First-principles data

Calculations on the (110) surface of MgLaYAg (space group P4mm) (7.9 Å film) with PBEsol yield a surface energy of 1.00 J m⁻².
Calculations on ScMn6GaGe5 (space group P-6m2) with r²SCAN yield a cell parameter a of 5.107 Å and a c-axis lattice parameter of 8.175 Å.
Calculations on substitutional Sc on the Ca site (ScCa) (15-fold site) in Ca₃Cu₈Ga₃ (space group P1̄) (sublattice concentration 1/6) with r²SCAN yield an energy of substitution of -0.59 eV.
With PBEsol, we obtain for LaY₃Cu₄S₄Te₄ (space group P1) a mean atomic volume of 21.2 Å³/atom.
With LDA, we obtain for the (110) Mg₈Pt₂Bi₃ surface (space group Cmmm) (t_film = 15.3 Å) a mean density of states in a window of roughly ±0.2 eV centred on EF of 0.373 states/eV per atom.
Calculations on Pd (space group Fm-3m) with r²SCAN yield a mean atomic volume of 15.0 Å³/atom. In the lab, it shows a volume of 14.75 Å³/atom (diffraction).
With r²SCAN, we obtain for substitutional Pb on the Ta site (PbTa) (site 1 of 2) in TiTa₂WN₄ (space group P3m1) (sublattice concentration 1/8) an energy of substitution of 7.03 eV.
Calculations on substitutional W on the Y site (WY) (site 2 of 2) in cubic yttrium sesquioxide (space group Ia3̄) (sublattice concentration 1/16) with HSE06 (remark: doubtful: differences from other cells or methods may come from unequal k-meshes, smearings or other settings) yield a max. atomic spin moment ms of 1.735 μ_B.
With PBEsol, we obtain for the (001) NbAu₂ surface (space group I4/mmm) (t_film = 18.1 Å) a calculated energy band gap of 0.00 eV.
Calculations on the (101̄0) AuRhO₂ surface (space group P6₃/mmc) (t_film = 10.6 Å) with HSE06 yield an average nearest-neighbour interatomic distance of 2.014 Å, an extent of the slab's atomic coordinates along the surface normal of 9.618 Å and a shortest interatomic distance of 1.962 Å.
Calculations on Al₃Ga₃As₂Sb₄ (space group C222) with r²SCAN yield a mean atomic volume of 21.8 Å³/atom.
Calculations on substitutional Ru on the Nb site (RuNb) in L12 NbIr₃ (sublattice concentration 1/8) with r²SCAN yield an energy of substitution of 3.50 eV.
Calculations on HfTi₂C₃ (space group I4/mmm) with HSE06 yield a calculated energy band gap of 0.00 eV.
With r²SCAN, we obtain for substitutional Al on the B site (AlB) in Pd₂B (space group Pnnm) (sublattice concentration 1/8) an energy of substitution of -0.07 eV.
Calculations on Ta₅MoPt₁₀ (space group Immm) with r²SCAN+rVV10+SOC yield a mean density of states in a window of roughly ±0.4 eV centred on EF of 0.568 states/eV per atom.
Calculations on the (010) surface of Sb₂Se₃ (diantimony triselenide) (space group P2₁/m) (t_film = 4.0 Å) with r²SCAN+SOC (remark: doubtful: it includes the strain energy of another functional's geometry) yield a surface energy of 0.09 J m⁻².